- wurtzite SiGe (P63mc): PET-OMat-S (machine-learned potential) (remark: without LO-TO splitting) top optical phonon 398 cm⁻¹ [experimental value: Si0.5Ge0.5 (diamond-type random alloy, Fd-3m): highest zone-centre phonon = 490 cm⁻¹ (film, 300 K, Raman scattering)]
- ordered Ge₀.₂₅Si₀.₇₅ (Pmm2), 1 GPa: GGA-PBE calculated band gap 0.45 eV
- LuTaO₄ (Pmn2₁), in the ScTaO₄ lattice: GGA-PBEsol mean distance to the nearest neighbour 1.921 Å, mean distance from the Lu site to its 5 nearest neighbours 2.129 Å
- CdGeAs₂ (Amm2), (001) in-plane biaxial strain of -2%: GGA-PBE longest distance from Ge to its first shell of neighbours 2.688 Å, strain normal to the (001) plane 2.465 %
- CuAu-ordered Al₀.₅Ga₀.₅As: GGA-PBE lattice constant a 4.061 Å, lattice constant c 5.736 Å, density 4.328 g/cm³, mean distance to the nearest neighbour 2.483 Å
- ordered W₀.₅Mo₀.₅Al₅ (P312): EAM (force field) shear modulus (Hill average) 20.88 GPa, Young's modulus (Hill average) 56.91 GPa, elastic constant C11 107.6 GPa, elastic constant C12 60.94 GPa, elastic constant C13 45.22 GPa, elastic constant C33 106.8 GPa
- ordered AlP₀.₅As₀.₂₅Sb₀.₂₅ (P-42m), under uniaxial strain of -2.4% in the [110] direction: GGA-PBE lattice constant a 5.672 Å, lattice constant c 5.809 Å, density 3.258 g/cm³, mean distance to the nearest neighbour 2.443 Å, shortest distance from Al to its first shell of neighbours 2.406 Å, longest distance from Al to its first shell of neighbours 2.604 Å
- hcp Zn (P6₃/mmc): GGA-PBEsol density of states within about 0.2 eV of the Fermi level 0.190 states/eV per atom